DFT results

formula  symmetry  case  experimental value  method  remark  result
FeB2O4  P-1  -  -  r²SCAN+U  -  mean atomic volume 8.1 Å³/atom
ZrCoB4  Cmmm  no spin  -  r²SCAN  -  mean atomic volume 8.7 Å³/atom
Li2TiO3  Cmc2_1  -  Li2TiO3 (β, C2/c): density = 3.411 g/cm³ (ceramic, biphasic sample, nominal 90 mol% Li2TiO3 in Li4SiO4, XRD Rietveld refinement)  r²SCAN+U  -  density 2.75 g/cm3
Sc2Hf5O13  P1  -  -  PBE  -  heat of formation -3.44 eV/atom
Mn3O4  I4_1/amd  double counting: following, kelvin: 600  -  PBEsol+DMFT at 600 K  -  magnetic-ion share of the DMFT DOS at the gap edge where that share is smaller (0 if gapless or if a wide band sets the gap) 63 %; average long-lived magnetic moment of the Mn atoms from DMFT 4.2 Bohr magnetons
CdCoO3  Pnma  -  -  r²SCAN  the magnetic order is undecided  net spin moment 0.00 μB/atom
perovskite NaMgF3  Pnma  -  formation enthalpy = -1716 kJ/mol (298 K)  r²SCAN0  -  heat of formation -3.59 eV/atom
HgReCl6  R-3  -  -  r²SCAN+rVV10  -  heat of formation -0.86 eV/atom
AgSb2F12  P-1  -  -  r²SCAN+rVV10  -  transport spin polarization for the optimal current direction 0.0 %; largest altermagnetic splitting between spin-up and spin-down bands 0.00 eV; mean altermagnetic band splitting 0.000 eV
HfNiGa  Pnma  -  -  r²SCAN  -  density 11.12 g/cm3; energy relative to competing phases 49 meV/atom; atomization energy per atom 5.24 eV/atom; Fermi-level density of states 0.53 per eV per atom
inverse Heusler Fe2NiSi  -  -  -  r²SCAN  -  heat of formation -0.30 eV/atom
PaAl2  I4_1/amd  -  -  r²SCAN  -  shear modulus of elasticity 45.9 GPa; elastic modulus 118 GPa